With DFT (PBE), we obtain for GeSi3C3Sn (Pm) a V/N of 14 Å³ per atom.

Calculations on NaSi2N3 (Cmc21) with optB88-vdW yield a V/N of 11 Å³ per atom. When it is measured, the volume is 10.59 Å³/atom (293 K, diffraction).